Computed values

Q: What does LDA give for Zr8Co2NiPd in P422?
A: The formation energy is -0.4 eV per atom.

Task: estimate the PBEsol result for Cs2Pb2I2Cl3Br in Amm2 (+3.6% shear strain between [100] and [001]).
Answer: calculated smallest direct gap 1.575 eV

Task: estimate the PET-OMat-S (machine-learned potential) result for LaCuTe in P-6m2 (on the lattice of LaPdTe).
Answer: lowest optical phonon at the zone centre (negative if imaginary) -55.36 cm⁻¹

Q: What does HSE06 give for CsNa2As in Fm-3m?
A: The calculated band gap is 1.2 eV.

Task: estimate the PBEsol result for Zr2Ti2PbAs in I4mm.
Answer: bulk modulus 128 GPa

Q: What does DD-r²SCANH give for SrCa5P3At3 in Cm (at 4.5 GPa)?
A: The calculated band gap is 2.7 eV.

Q: What does SCAN give for VGeP in I4mm?
A: The volume is 13 Å³ per atom.

Task: estimate the r2SCAN result for monoclinic gallium oxide (+1.2% biaxial strain in the (100) plane).
Answer: static dielectric constant 11
As measured, unstrained Ga2O3 (β, monoclinic, C2/m) has a static permittivity of 10.

Task: estimate the LDA result for VCrRu2 in P4/mmm.
Answer: volume 13 Å³ per atom

Task: estimate the SCAN+rVV10 result for CoB in Cmcm.
Answer: density of states within about 0.2 eV of the Fermi level 0.313 states/eV per atom and mean Fermi velocity 3.357 10⁵ m/s

Q: What does r2SCAN give for iron thiogallate in P-42m (remark: not the ground state)?
A: The largest spin moment on one atom is 3.369 μB.

Task: estimate the PBEsol result for 2-manganese tetraphosphide.
Answer: volume 14 Å³ per atom
Experiment gives it a volume of 14.61 Å³/atom (diffraction).

Task: estimate the HSE06 result for MgPtSi in F-43m.
Answer: volume 17 Å³ per atom

Task: estimate the Stillinger-Weber (force field) result for HgZnTe2 in R3m (remark: without LO-TO splitting).
Answer: highest zone-center phonon 269 cm⁻¹

Task: estimate the MACE-MPA-0 (machine-learned potential) result for Li3EuBi2S6 in C2/m (remark: without LO-TO splitting).
Answer: highest zone-center phonon 264 cm⁻¹

Task: estimate the LDA result for In4PAs2Sb in P-4m2 (remark: without LO-TO splitting).
Answer: highest zone-center phonon 298 cm⁻¹

Task: estimate the r²SCAN+rVV10 result for wurtzite MgSe in P63mc (+1.5% biaxial strain in the (11-20) plane).
Answer: energy relative to the unstrained cell 2.695 meV/atom and mean in-plane stress, positive in tension 1.121 GPa

Task: estimate the HSE06 result for Cr4Mg in P-1.
Answer: density of states within about 0.4 eV of the Fermi level 0.468 states/eV per atom

Task: estimate the GLLB-SC result for GaAl5P6 in Pmm2.
Answer: calculated smallest direct gap 2.722 eV

Task: estimate the r2SCAN result for BaMgIn3 in I-4m2.
Answer: resistivity from phonons at 300 K (in the basal plane) 23.75 μΩ cm, resistivity from phonons at 300 K (along c) 51.78 μΩ cm, electron-phonon coupling constant λ 0.397 and electrons' mean free path at 300 K 9.377 nm

Q: What does r2SCAN give for Pb2CdS2Se in Cm?
A: The shortest distance from Pb to its first shell of neighbours is 2.763 Å and the longest distance from Pb to its first shell of neighbours is 3.329 Å.

Task: estimate the HISS+SOC result for lanthanum silver oxysulfide in Cmme (on the lattice of LaAuOS).
Answer: calculated smallest direct gap 3.048 eV

Q: What does HSE12 give for B3AlP3As in Amm2 (at 3 GPa)?
A: The calculated band gap is 0.7 eV.

Q: What does HSE06 give for Y2SiMoO8 in I-4 (+2.4% biaxial strain in the (001) plane)?
A: The calculated band gap is 3.7 eV.